First-principles data

Li₄OCl₂ (I4/mmm) by r²SCAN+D3(BJ)-ATM -> formation energy -2.07 eV/atom
V₂MoN₃ (R32), on the lattice of Ta2MoN3 by hybrid DFT (HSE06) -> minimum optical phonon frequency ω_min at the Γ point (imaginary modes negative) 154.1 1/cm
Mg₂RhAu₄ (I4/mmm) by PET-OMat-S (machine-learned potential) -> C44 52.58 GPa, Poisson's ratio νH in the Hill approximation 0.333, longitudinal wave velocity of the polycrystalline aggregate 3.615 km/s, polycrystalline shear wave velocity 1.808 km/s, θD from elastic constants 228.3 K
TiNbZn2 (P4/mmm), -2% uniaxial strain along [100] by HSE12 -> DOS within ~0.2 eV of EF 0.426 states/eV per atom, average vF 5.685 10⁵ m/s, strain energy per atom 2.649 meV/atom, applied uniaxial stress (σ > 0 for tension) -2.639 GPa
RuAl (Cmme) by hybrid DFT (HSE06) -> V/N 13.6 Å^3/atom; vs experiment: RuAl (Pm-3m): volume = 13.39 Å³/atom (diffraction)
CdCu₄ (I4/m) by DFT (r2SCAN) -> V/N 13.1 Å^3/atom
IrNi₅ (Cmmm) by SevenNet-l3i5 (machine-learned potential) (remark: without LO-TO splitting) -> highest phonon wavenumber at q = 0 (without LO–TO splitting) 278 1/cm
PtCu2Al2 (P3m1) by WC -> computed band gap Eg 0.00 eV
CaCuO2 (P4/mmm), -0.75% uniaxial strain along [110] by rMS-RPBEl -> DOS within ~0.2 eV of EF 0.174 states/eV per atom, average vF 6.860 10⁵ m/s, strain energy per atom 0.806 meV/atom, applied uniaxial stress (σ > 0 for tension) -2.269 GPa
Ga2Al2As3Sb (Cmm2) by DFT (r2SCAN) -> a-axis lattice constant 8.197 Å, lattice constant b 8.207 Å, lattice constant c 5.792 Å, D_calc 4.601 g/cc, mean distance to the closest neighbouring atom 2.494 Å
HfZr₄Cu (P4/mmm) by DFT (PBEsol) (remark: without LO-TO splitting) -> highest phonon wavenumber at q = 0 (without LO–TO splitting) 187 1/cm
Gd2MnFe2 (Immm), at 7.5 GPa by v2-sregTM -> DOS within ~0.2 eV of EF 0.974 states/eV per atom, spin polarisation near the Fermi level 5.55 %, maximum spin magnetic moment on a single atom 6.951 μ_B
Ta3Nb3Mo2WMn3 (Imm2) by DFT (r2SCAN) -> formation energy -0.02 eV/atom
Ti₂Ga (Immm) by DFT (PBEsol) -> formation energy -0.40 eV/atom; vs experiment: Ti2Ga (P63/mmc): formation enthalpy = -117 kJ/mol (powder, 298 K, direct synthesis calorimetry)
BaTa₂As₂O₁₁ (R3̄m) by DFT (PBEsol) -> C33 96.93 GPa, C44 45.40 GPa, Poisson's ratio νH in the Hill approximation 0.253, longitudinal wave velocity of the polycrystalline aggregate 5.093 km/s, polycrystalline shear wave velocity 2.929 km/s, θD from elastic constants 388.7 K
CsKAsH (P3m1) by MACE-MPA-0 (machine-learned potential) -> V/N 35.3 Å^3/atom
Sn₂Ge₃S₂Te₃ (Cm), +1% uniaxial strain along [100], other dimensions held by DFT (PBEsol) -> minimum optical phonon frequency ω_min at the Γ point (imaginary modes negative) 37.50 1/cm
LaGa₂Si₂ (P3̄m1) by DFT (r2SCAN) -> ρλ figure of merit for c-axis transport 38.80 10⁻¹⁶ Ω m²
WPdPt (Cmcm), +3.6% biaxial strain in the (100) plane by PBEsol+DMFT -> largest long-lived d-shell local moment in the paramagnetic state 0.018 μ_B, largest instantaneous d-shell magnetic moment 0.794 μ_B, quasiparticle mass enhancement 1.017
Al4NAs2Sb (I-42m), at 0.5 GPa by PET-OMAD-S+D3(BJ) (machine-learned potential) -> V/N 19.3 Å^3/atom
LiBeAs (P4/nmm), +3% biaxial strain in the (100) plane, other dimensions held by DFT (PBEsol) -> mean distance to the closest neighbouring atom 2.462 Å, minimum first-shell coordination distance d_min of As 2.320 Å, largest As–ligand distance in the first coordination shell 2.367 Å
Cd3Zn3S5Se (P3m1) by DFT (PBEsol) -> electron effective mass m* 0.13 m₀
NiPdZn₂As₂ (P4̄m2), -1.5% uniaxial strain along [100] by PET-OMat-S (machine-learned potential) (remark: without LO-TO splitting) -> highest phonon wavenumber at q = 0 (without LO–TO splitting) 222 1/cm
CdGa₂Te₄ (R3̄m) by DFT-LDA -> DOS within ~0.2 eV of EF 0.249 states/eV per atom